Simulation summary

Within PBEsol+D3(BJ), Hg2Zn5S7 (I-4m2) (-2% biaxial strain in the (001) plane) is found to have a theoretical lowest direct band-gap energy E_dir of 0.926 eV.
C6H16Al2Cl4N2 (P-1) was studied in HISS, where its theoretical lowest direct band-gap energy E_dir equals 7.963 eV.
As measured, unstrained SiO2 (P42/mnm) has an optical gap of 8.75 eV (single crystal, 290 K, optical absorption threshold). Within DFT (r2SCAN), silicon dioxide (P6_322) (-2.4% [0001] uniaxial strain) is found to have a theoretical lowest direct band-gap energy E_dir of 6.155 eV.
ZnHg4Se2Te3 (I-4m2) was studied in hybrid DFT (HSE06), where its theoretical lowest direct band-gap energy E_dir equals 0.169 eV.